DFT results

BaZnGe in P4/nmm by LDA → volume per atom 24.6 Å3/atom [measured: BaZnGe (P63/mmc): volume 27.68 Å³/atom (diffraction)]